{"formula": "orthorhombic CuGeO3", "case": "-1.5% uniaxial strain along [010], other dimensions held", "xc": "PBEsol+SOC", "remark": "not the ground state", "magnetization M [μ_B/atom]": 0.20}
{"formula": "YRuCu", "sg": "Imma", "xc": "DFT-r2SCAN", "min. optical phonon freq. at Γ (imag. as negative) [cm⁻¹]": 117.5}
{"formula": "LiCdTeI", "sg": "R3m, #160", "case": "on the lattice of LiMgTeI", "xc": "DD-RSH-CAM", "calculated band gap [eV]": 2.86}
{"formula": "Nb4W", "sg": "I4/m", "case": "+0.75% biaxial strain in the (001) plane", "xc": "rev-vdW-DF2", "electronic DOS in a window of about ±0.2 eV centered on the Fermi energy [states/eV per atom]": 1.160, "strain-induced change in total energy [meV atom⁻¹]": 1.548, "mean in-plane stress σ∥ (positive = tensile) [GPa]": 1.681}
{"formula": "Ti2SeS", "sg": "Imma", "xc": "AM05", "electronic DOS in a window of about ±0.2 eV centered on the Fermi energy [states/eV per atom]": 0.723}
{"formula": "Ru3CuAl4", "sg": "Pmmm", "xc": "MACE-MPA-0 (machine-learned potential)", "min. optical phonon freq. at Γ (imag. as negative) [cm⁻¹]": 109.6}
{"formula": "Ca2AuIn", "sg": "P4/mmm, #123", "xc": "DFT-HSE06", "remark": "doubtful: it relaxed to a cell whose proportions differ from the given one's by over 8%", "average volume per atom [Å³ per atom]": 26.6}
{"formula": "In4AlAsSb4", "sg": "R3m", "xc": "PET-MAD-S 1.6 (machine-learned potential)", "B0 [GPa]": 47}
{"formula": "HfMn3CuZn", "sg": "R3m, #160", "xc": "DFT-PBEsol", "remark": "without LO-TO splitting", "highest optical phonon frequency at Γ [cm⁻¹]": 353}
{"formula": "Na2ZnSnSe2S2", "sg": "C2, #5", "xc": "DFT-r2SCAN", "ΔHf [eV per atom]": -0.91}
{"formula": "NbPdGa", "sg": "P-6m2, #187", "xc": "DFT-r2SCAN", "electronic DOS in a window of about ±0.2 eV centered on the Fermi energy [states/eV per atom]": 0.635, "average vF [10⁵ m/s]": 2.595, "Drude plasma energy ħω_p averaged over directions [eV]": 2.701, "in-plane Drude plasma frequency [eV]": 2.263, "c-axis Drude plasma frequency [eV]": 3.411, "⟨ρλ⟩ (orientational average) [10⁻¹⁶ Ω m²]": 18.35}
{"formula": "Al3PAs2", "sg": "Imm2, #44", "xc": "GFN1-xTB (tight binding)", "B0 [GPa]": 68}
{"formula": "B2 NiMn", "sg": "Pm-3m", "case": "-1.6% uniaxial strain along [110]", "xc": "DFT (LDA)", "calculated band gap [eV]": 0.00, "measured": "unstrained NiMn (L1_0, P4/mmm): band gap 0 eV (a metal, no gap)"}
{"formula": "Rb2LiBiCl6", "sg": "Fm-3m", "xc": "DFT-r2SCAN", "average volume per atom [Å³ per atom]": 28.6}
{"formula": "LaNiGe3", "sg": "Fmm2, #42", "xc": "DFT-PBEsol", "average volume per atom [Å³ per atom]": 18.3}
{"formula": "Sc2CuGa", "sg": "P4/mmm, #123", "xc": "DFT-HSE06", "remark": "doubtful: it includes the strain energy of another functional's geometry", "ΔHf [eV per atom]": -0.50}
{"formula": "La2Au4Zn2GaSn", "sg": "C222, #21", "xc": "DFT-HSE06", "remark": "without LO-TO splitting", "highest optical phonon frequency at Γ [cm⁻¹]": 186}
{"formula": "LiRbHgTe", "sg": "F-43m, #216", "xc": "DFT-PBEsol", "ΔHf [eV per atom]": -0.56}
{"formula": "LuSc3S4F4", "sg": "I4mm, #107", "xc": "DFT-HSE06", "calculated band gap [eV]": 1.74}
{"formula": "Al4TeSeS2Br4", "sg": "P1, #1", "xc": "SCAN+rVV10", "remark": "doubtful", "conduction-band effective mass [m_e]": 0.47}
{"formula": "Ni6In2N", "sg": "Fm-3m, #225", "xc": "DFT (LDA)", "electronic DOS in a window of about ±0.2 eV centered on the Fermi energy [states/eV per atom]": 0.620}
{"formula": "Co2HfGa", "sg": "P4/mmm, #123", "xc": "DFT-PBEsol", "remark": "doubtful: the cell and its end members may not have kept one structure", "mixing enthalpy with respect to Pm-3m CoGa and Pm-3m CoHf [meV atom⁻¹]": -58.27}
{"formula": "CaZrSb", "sg": "P4/nmm, #129", "xc": "DFT-HSE06", "average volume per atom [Å³ per atom]": 26.6}
{"formula": "Pb2STe", "sg": "R-3m, #166", "case": "at 2 GPa", "xc": "DFT (LDA)", "min. optical phonon freq. at Γ (imag. as negative) [cm⁻¹]": 49.23}
{"formula": "SrPt3Cu2", "sg": "P6/mmm, #191", "xc": "HSE12s+SOC", "calculated band gap [eV]": 0.00}
{"formula": "B2 CoGa", "xc": "DFT-r2SCAN", "remark": "without LO-TO splitting", "highest optical phonon frequency at Γ [cm⁻¹]": 245}
{"formula": "Cr4N", "sg": "Cmmm, #65", "case": "at 2.5 GPa", "xc": "DFT-r2SCAN", "longest center-to-vertex distance in the N coordination polyhedron [angstrom]": 1.926, "relative volume change [%]": -0.842}
{"formula": "BiNO2F6", "sg": "Cmmm", "xc": "DFT (LDA)", "conduction-band effective mass [m_e]": 0.96}
{"formula": "RaSrMgMoO6", "sg": "F-43m, #216", "xc": "DFT-PBEsol", "min. optical phonon freq. at Γ (imag. as negative) [cm⁻¹]": -37.24, "orientationally averaged electronic relative permittivity εr,∞": 4.931, "orientationally averaged refractive index in the long-wavelength limit": 2.220, "ne − no": 0.000}
{"formula": "BaPdP", "sg": "P6_3/mmc, #194", "xc": "DFT-PBEsol", "remark": "doubtful", "ρc (phonon-limited, 300 K) [μΩ-cm]": 359.7}
{"formula": "ZnAt2", "sg": "C2/c, #15", "xc": "HSE06+D3", "ω_max(Γ) of the simulation cell [cm⁻¹]": 186.6}
{"formula": "NiTe2", "sg": "Pnnm, #58", "xc": "PBEsol+DMFT", "calculated band gap [eV]": 0.00, "measured": "NiTe2 (P-3m1): band gap 0 eV (a metal, no gap)"}